First-principles data

Al$_2$Fe$_3$O$_{12}$Si$_3$ garnet by r2SCAN+U → magnetic moment 0.00 μB per atom
bixbyite In2O3 (space group Ia-3) by r2SCAN0 → isotropic shear modulus 71.2 GPa, isotropic modulus of elasticity E 190 GPa, effective isotropic Poisson ratio 0.331, elastic stiffness coefficient c$_{11}$ 279 GPa, elastic stiffness coefficient c$_{12}$ 141 GPa, elastic stiffness coefficient c$_{13}$ 141 GPa; vs lab value: In2O3 (phase not stated): Young's modulus 160.03 GPa (film, 298 K, crystallised by plasma bombardment at -800 V bias, on glass, 30 nm indentation depth, nanoindentation)
tetragonal BaO2 (space group I4/mmm) by PBE+D3 → formation energy from the elements -1.99 eV/atom; vs lab value: formation enthalpy -634 kJ/mol (298 K)
chalcopyrite As$_2$SnZn by optB88-vdW → compressional wave velocity v$_p$ 4.21 km/s, speed of sound (shear) 2.38 km/s, θ$_{Debye}$ 264 K; vs lab value: transverse speed of sound 2.49 km/s, Debye temperature 271 K (chalcopyrite)
Ba$_3$P$_4$S$_{16}$Tb$_2$ (space group Pbcn, orthorhombic), single point on the r2SCAN geometry by mTASK (remark: 4f levels left out) → computed band gap E$_g$ 3.76 eV
Bi$_4$CsTe$_6$ (space group C2/m, monoclinic), geometry optimized at the r²SCAN+rVV10 level by G0W0 from r2SCAN → computed band gap E$_g$ 0.75 eV; vs lab value: band gap 0.1 eV (powder, 295 K, infrared diffuse reflectance)
CsPbI2Br (space group Pnma) by r2SCAN+D3 → formation energy from the elements -1.28 eV/atom
szomolnokite (FeSO$_4$·H$_2$O) by LDA → formation energy from the elements -1.42 eV/atom; vs lab value: formation enthalpy -297.3 kcal/mol for FeSO4(H2O) (szomolnokite)